Simulation summary

GGA-PBE predicts that LiNbO3-type MgSiO3 (+1.2% biaxial strain in the (0001) plane) has an εs of 15.2. In experiments on unstrained MgSiO3 (phase not stated), the static permittivity is 6 (ceramic, at 1 MHz). GGA-PBE predicts that TaSbO5 (space group Pm) (+2.4% uniaxial strain along [010]) has a longest Sb bond length in the first coordination shell of 2.138 Å and an average transverse strain of -0.101 %. SevenNet-0 (machine-learned potential) predicts that ordered W0.5Mo0.5N (space group P-3m1) has an atomic volume of 10.3 Å³/atom. PW91 predicts that ordered Hg0.25Zn0.75S (space group P3m1) (+1.5% biaxial strain in the (0001) plane, other dimensions held) has an electron effective mass m* of 0.11 mₑ. GFN1-xTB (tight binding) predicts that 6H-SiC (space group P6_3mc) (+1.6% biaxial strain in the (0001) plane, other dimensions held) has an E_strain of 9.134 meV/atom and an average in-plane stress (σxx + σyy)/2 (tensile > 0) of 7.821 GPa. GGA-PBEsol predicts that LaRhGe3 (space group I4mm) (-2.4% biaxial strain in the (110) plane) has an atomic volume of 18.9 Å³/atom. GGA-PBEsol predicts that LuTbCr4 (space group F-43m) has a formation energy from the elements of 0.31 eV per atom. rSCAN predicts that YTaO4 (space group P-4m2) (remark: doubtful: it includes the strain energy of another functional's geometry) has a formation energy from the elements of -3.38 eV per atom. Experiment gives YTaO4 (M' monoclinic, P2/c) a formation enthalpy of -2067 kJ/mol (powder, 298 K, oxide melt solution calorimetry with literature oxide enthalpies).